First-principles data

Pd6In2BiSb (P-6m2)
functional: vdW-DF
D(E) averaged from about 0.2 eV below to about 0.2 eV above EF: 0.531 states/eV per atom

ZrCo₅ (Cmmm)
functional: DFT (PBEsol)
bulk elastic modulus: 201 GPa

Zr3TiO8 (I-42m), -0.8% biaxial strain in the (001) plane
functional: DFT (PBEsol)
remark: doubtful
electron effective mass m*: 2.94 m₀

Ag₅FCl₄ (I4/mmm), (001) biaxial strain, ε = +2.4%
functional: GFN1-xTB (tight binding)
average volume per atom: 22.6 Å^3/atom

MnPd₅ (Amm2)
functional: DFT (r2SCAN)
magnetic moment: 0.95 μ_B/atom

alpha-AgGaO₂, +2.25% biaxial strain parallel to (0001), zero out-of-plane strain
functional: DFT (PBEsol)
electron effective mass m*: 0.31 m₀

C₉H₅N (P1̄), (010) biaxial strain, ε = +1.5%
functional: r²SCAN+D3(BJ)
maximum first-shell bond length around hydrogen: 1.085 Å
out-of-plane strain normal to (010): -0.450 %

YLuK₂F₈ (P4/mmm)
functional: DFT (PBEsol)
average volume per atom: 14.7 Å^3/atom

FeCo₉Pt₂ (P3m1)
functional: hybrid DFT (HSE06)
remark: doubtful: the cell isn't fully relaxed
magnetic moment: 1.82 μ_B/atom

In₂Al₅As₄Sb₃ (R3m), +1.5% uniaxial deformation along [0001]
functional: DFT (PBEsol)
average volume per atom: 27.2 Å^3/atom

Ru₂NiCuAl₆ (Amm2)
functional: SCAN+rVV10
D(E) averaged from about 0.2 eV below to about 0.2 eV above EF: 0.445 states/eV per atom

Sc6PtTe2 (P-62m)
functional: PET-OMAD-S (machine-learned potential)
remark: without LO-TO splitting
ω_max(Γ): 260 1/cm

Ag2Cu4Pt (Imm2), +1.2% uniaxial strain along [100]
functional: DFT (r2SCAN)
D(E) averaged from about 0.2 eV below to about 0.2 eV above EF: 0.303 states/eV per atom
energy relative to the unstrained structure: 0.562 meV atom⁻¹
uniaxial tensile stress (negative in compression): 1.194 GPa

PtSn₄ (Ccce), under +0.75% shear between [010] and [001]
functional: DFT (PBEsol)
calculated bandgap: 0.00 eV
expt.: unstrained PtSn4 (orthorhombic PtSn4 type, Ccce): band gap = 0 eV (metallic, no gap)

Cu₂ZnBr₂I₂ (P1)
functional: GFN1-xTB (tight binding)
average volume per atom: 30.1 Å^3/atom

Ni₃AgSn₂Sb (Cm), +3% biaxial strain parallel to (100), zero out-of-plane strain
functional: hybrid DFT (HSE06)
D(E) averaged from about 0.2 eV below to about 0.2 eV above EF: 0.315 states/eV per atom
energy relative to the unstrained structure: 22.14 meV atom⁻¹
average in-plane stress (tensile positive): 6.318 GPa